Simulation summary

When hexagonal Yb<sub>5</sub>Si<sub>3</sub>O<sub>12</sub>S (space group P6<sub>3</sub>/m, no. 176) is calculated with r2SCAN, the average volume per atom is 12.6 A^3/atom. In the lab, it shows a volume of 12.64 Å³/atom (diffraction).
When blödite-type Na<sub>2</sub>Mn(SO<sub>4</sub>)<sub>2</sub>·4H<sub>2</sub>O is calculated with r²SCAN+U, the occupation n_3d per Mn atom is 5.2, the manganese 3d band centre (filled states only, valence band top at zero) is -1.88 eV, the occupation n_1s per H atom is 0.4, the hydrogen 1s band centre (filled states only, valence band top at zero) is -8.10 eV, the occupation n_3p per S atom is 1.2 and the sulfur 3p band centre (filled states only, valence band top at zero) is -6.97 eV.